Ba5Si8O21 (C2/c): theory against experiment

Volume. Experiment gives 15.52 Å³/atom (diffraction). Calculations give 15.53 Å³/atom with r2SCAN0, 15.41 Å³/atom with r2SCAN+rVV10, 15.8 Å³/atom with PBE0 and 15.69 Å³/atom with r2SCAN.